Computed values

In experiments on ThSi (Pnma), the formation enthalpy is -30.6 kcal/mol, or -0.663 eV/atom (298 K). thorium monosilicide (ThSi) (#62) was studied in OFR2, where its formation energy equals -0.68 eV/atom. Within r2SCAN, alpha-bismuth tantalate is found to have a formation energy of -2.43 eV/atom. Within rVV10, D022 Ni3V is found to have a formation energy of -0.25 eV/atom. Within SCAN, palladium(II) selenide (PdSe) (#135) is found to have a formation energy of -0.38 eV/atom. tetragonal bismuth oxyiodide (#129) was studied in B3LYP (remark: it relaxed far from the starting structure), where its formation energy equals -0.92 eV/atom. As measured, MgV2O6 (C2/m) has a formation enthalpy of -2208.3 kJ/mol (298 K). brannerite-type magnesium metavanadate (#12) was studied in revTPSS, where its formation energy equals -2.42 eV/atom. When Tl6SI4 (P4/mnc) is measured, the formation enthalpy is -595 kJ/mol (at 298 K, by electromotive force measurements). Tl6SI4 (P4/mnc) was studied in LDA, where its formation energy equals -0.49 eV/atom. dicalcium nitride (Ca2N) (#166) was studied in BEEF-vdW, where its formation energy equals -0.76 eV/atom. Measurements on Li2Te (Fm-3m) find a formation enthalpy of -355.64 kJ/mol (298.15 K). Within BEEF-vdW, antifluorite lithium telluride is found to have a formation energy of -1.05 eV/atom. HoPt3 (Pm-3m) was studied in MS2, where its formation energy equals -1.02 eV/atom. In experiments on RbF (Fm-3m), the formation enthalpy is -557.7 kJ/mol (298 K). B1 rubidium fluoride was studied in rev-vdW-DF2, where its formation energy equals -2.79 eV/atom. Experiment gives CsSCN (Pnma) a formation enthalpy of -0.542 eV/atom (298 K, thiocyanate). CsSCN (Pnma) was studied in optB86b-vdW, where its formation energy equals -0.54 eV/atom. PbAg7P3S12 (#14) was studied in rev-vdW-DF2, where its formation energy equals -0.23 eV/atom. Sc5Ge3 (P63/mcm) was studied in PET-OMat (a learned potential that was trained on PBE), at its own relaxed structure and not DFT's, where its formation energy equals -0.84 eV/atom. barium zinc oxysulfide (BaZnOS) (#63) was studied in BLYP, where its formation energy equals -1.87 eV/atom. Within r2SCAN+rVV10, Cs2AgVS4 (Fddd) is found to have a formation energy of -1.16 eV/atom. Experiment gives Mn3B4 (Immm) a formation enthalpy of -236.4 kJ/mol (orthorhombic, 298 K). Within MACE-MPA-0 (a learned potential that was trained on PBE), at its own relaxed structure and not DFT's, Mn3B4 (#71) is found to have a formation energy of -0.45 eV/atom. Within RPBE, vacancy-ordered double perovskite rubidium hexabromotellurate is found to have a formation energy of -1.05 eV/atom. As measured, BiSCl (Pnma) has a formation enthalpy of -207.5 kJ/mol (powder, 298 K, decomposition pressure measurements). Within vdW-DF2, demicheleite-(Cl) (bismuth sulfochloride) is found to have a formation energy of -0.80 eV/atom. In experiments on CaF2 (Fm-3m), the formation enthalpy is -1219.6 kJ/mol (fluorite, 298 K). Within HSEsol, calcium fluoride (CaF2) (#225) is found to have a formation energy of -4.13 eV/atom. In experiments on Gd2O3 (Ia-3), the formation enthalpy is -1818 kJ/mol, or -3.7685 eV/atom. bixbyite gadolinium oxide was studied in HSE06+D3, where its formation energy equals -3.64 eV/atom. K2CeP2O8 (#141) was studied in revTPSS, where its formation energy equals -2.59 eV/atom. In experiments on Li2S (Fm-3m), the formation enthalpy is -446.6 kJ/mol (298 K). Within revPBE, antifluorite lithium sulfide (#225) is found to have a formation energy of -1.31 eV/atom. Within r2SCANh, Ag2Sc (#139) is found to have a formation energy of -0.29 eV/atom. Experiment gives NiS (P63/mmc) a formation enthalpy of -92.8 kJ/mol (NiAs type, 298 K). Within OFR2, α-nickel(II) sulfide is found to have a formation energy of -0.34 eV/atom. calcite-type GaBO3 (R-3c) was studied in revPBE, where its formation energy equals -1.94 eV/atom. Experimentally, Sr(NO3)2 (Pa-3) has a formation enthalpy of -233.8 kcal/mol (298 K). Within B3LYP, strontium nitrate (Sr(NO3)2) (#205) is found to have a formation energy of -1.06 eV/atom. MnGeP2 (I-42d) was studied in r2SCAN+rVV10, where its formation energy equals -0.26 eV/atom. Within r2SCAN+rVV10, alpha′-V2NaO5 is found to have a formation energy of -2.60 eV/atom. Within vdW-DF2, thallium cadmium sulfate (Tl2Cd2(SO4)3) (#198) is found to have a formation energy of -1.35 eV/atom. Within HSEsol, HgYCsSe3 (#63) is found to have a formation energy of -1.45 eV/atom. Within r2SCAN+rVV10, corrected for spin-orbit coupling, antifluorite potassium telluride is found to have a formation energy of -1.20 eV/atom.